At the AM05 level, Ru2VGe in Fm-3m shows an energy of formation of -0.4 eV/atom. According to LAK, α-tin has an elastic constant C33 of 57.8 GPa, an elastic constant C44 of 29.1 GPa and an elastic constant C66 of 29.1 GPa. Experimentally, it has a C44 of 36 GPa (gray tin (α), single crystal). At the PBE+U level, PrFe4P12 in Im-3 shows an elastic constant C33 of 292 GPa, an elastic constant C44 of 122 GPa and an elastic constant C66 of 117 GPa. According to PBE0, wittichenite Cu₃BiS₃ has a calculated least direct gap of 2.52 eV. In the lab, Cu3BiS3 (P212121) shows a smallest direct gap of 1.18 eV (film, 80 K, optical absorption onset). At the HSE06+D3 level, monoclinic gallium(III) sulfide in Cc, no. 9 shows a calculated band gap of 3.0 eV. In experiments on Ga2S3 (Cc), the band gap is 3.4 eV. At the r2SCANh level, tetragonal spinel zinc manganite shows a lattice constant a of 5.692 Å and a lattice constant c of 9.243 Å. Experimentally, it has a = 8.087 Å (tetragonally distorted spinel, 298 K, face-centred pseudo-cubic cell). According to PBE0, CdSiP2 in I-42d has an energy of formation of -0.3 eV/atom. In the lab, CdSiP2 (I-42d) shows a formation enthalpy of -108.8 kJ/mol. At the PBE0 level, rock-salt magnesium sulfide in Fm3̄m, no. 225 shows an electronic permittivity of 4.90. Experimentally, it has an electronic permittivity of 5.11 (rock-salt).